{"compound": "cubic SrTiO3", "space_group": "Pm-3m", "experimental value": "volume = 11.85 Å³/atom (diffraction)", "method": "r2SCAN+U", "average volume per atom [Å³/atom]": 12.0}
{"compound": "LiAlV4O6", "space_group": "C2", "method": "r2SCAN+U", "average volume per atom [Å³/atom]": 9.4}
{"compound": "LaRh2As2", "space_group": "I4/mmm", "method": "DFT (r2SCAN)", "average volume per atom [Å³/atom]": 19.1}
{"compound": "CrOF", "space_group": "Cmcm", "method": "r2SCAN+rVV10", "average volume per atom [Å³/atom]": 11.9}
{"compound": "C15 TiFe2", "experimental value": "TiFe2 (P63/mmc): volume = 12.89 Å³/atom (diffraction)", "method": "DFT (r2SCAN)", "average volume per atom [Å³/atom]": 13.3}
{"compound": "CrSbSe3", "space_group": "Pnma", "method": "DFT (r2SCAN)", "average volume per atom [Å³/atom]": 24.2}
{"compound": "(Se3S5)(Br2)2", "space_group": "Cm", "method": "r2SCAN+D4", "average volume per atom [Å³/atom]": 32.1}
{"compound": "Sc3Ni3As2P", "space_group": "P-62m", "method": "DFT (PBE)", "average volume per atom [Å³/atom]": 15.0}